| Crystal | Space group | System | measured | Theory | Volume per atom [Å³/atom] |
|---|---|---|---|---|---|
| AgLi2 | R3m, no. 160 | - | - | DFT-PBE | 17.6 |
| Ge5Si3 | Amm2 | at 5 GPa | - | DFT-PBE | 21.0 |
| RuCu2Al6 | I4/mmm | at 4.5 GPa | - | DFT-r2SCAN | 15.5 |
| Ta2W2TiC5 | I4/mmm | - | - | SevenNet-l3i5 (machine-learned potential) | 10.8 |
| HfZrCrN3 | Imm2 | at 4 GPa | - | SevenNet-l3i5 (machine-learned potential) | 10.9 |
| HfZr4C2N3 | R-3m | - | - | SevenNet-0 (machine-learned potential) | 12.5 |
| RuNbN2 | I41/amd | - | - | MACE-MPA-0 (machine-learned potential) | 10.2 |
| RbCaCl3 | Pm-3m | - | - | MACE-MPA-0 (machine-learned potential) | 32.0 |
| Ag2GeO2 | C2/c, no. 15 | - | - | DFT-PBEsol | 15.0 |
| rock-salt vanadium carbide | Fm-3m, no. 225 | - | volume 9.14 Å³/atom (diffraction) | DFT (LDA) | 8.6 |
| Nb4HfC2N3 | R3m, no. 160 | - | - | PET-MAD-S 1.6 (machine-learned potential) | 11.3 |
| NiPt2ZrSi4 | Pm, no. 6 | [001] axis strained uniaxially by +1.2% | - | DFT-PBE | 15.8 |
| Ga3P2As | P3m1, no. 156 | - | - | DFT-r2SCAN | 21.1 |
| WS3 | Pm-3m | +4.5% biaxial strain in the (001) plane | - | SevenNet-0 (machine-learned potential) | 26.9 |
| TiHfFe2O6 | R3, no. 146 | at a pressure of 3 GPa | - | DFT (LDA) | 9.4 |
| AuGaTe2 | P4/nmm | -1.5% biaxial strain in the (001) plane | - | MACE-MPA-0 (machine-learned potential) | 24.5 |
| WMo | R-3m | at 12 GPa | - | PET-OMAD-S (machine-learned potential) | 15.3 |
| Pb3Ge2Si | P3m1, no. 156 | at a pressure of 1.5 GPa | - | DFT-PBE | 31.4 |
| Sn4S2TeSe | Pm, no. 6 | biaxial ε_∥ = -1.2%, (001) plane | - | rVV10 | 28.6 |
| Bi3Sn2Ag3Au7 | P3m1, no. 156 | - | - | DFT-PBE | 23.8 |
| silver | R-3m, no. 166 | at a pressure of 2 GPa | Ag (Fm-3m) at ambient pressure: volume 16.87 Å³/atom (diffraction) | SCC-DFTB (tight binding) | 18.9 |
| Al4As3P | P3m1 | - | - | DFT-PBEsol | 22.3 |
| anti-K2NiF4-type Ca4Sb2O | - | biaxial ε_∥ = +0.8%, (001) plane | unstrained Ca4Sb2O (I4/mmm): volume 25.53 Å³/atom (diffraction) | PBE+D3(BJ) | 25.3 |
| AlInZn3O6 | R3m, no. 160 | biaxial ε_∥ = -1%, (0001) plane | - | PET-OMat-S (machine-learned potential) | 11.8 |
| NiPtGe2 | P2_1/m, no. 11 | biaxial ε_∥ = +1%, (001) plane | - | PET-OMat-S (machine-learned potential) | 15.4 |
| thallium bismuth selenide | R-3m, no. 166 | biaxial ε_∥ = +1%, (0001) plane | - | r2SCAN+rVV10 | 29.8 |
| WTaSeTe3 | P3m1 | - | - | vdW-DF2 | 29.4 |
| Al5Cu3AuAg | Cm, no. 8 | biaxial ε_∥ = -2%, (100) plane | - | DFT-PBE | 15.2 |
| SnZnLu | Ima2, no. 46 | - | - | DFT-PBEsol | 21.3 |
| CuNb | R-3m, no. 166 | - | - | DFT-PBE | 15.4 |
| ZrGe3O8 | Cm, no. 8 | - | - | DFT-PBEsol | 11.5 |
| Si3Ge3N8 | Pm | - | - | MACE-MPA-0+D3(BJ) (machine-learned potential) | 11.4 |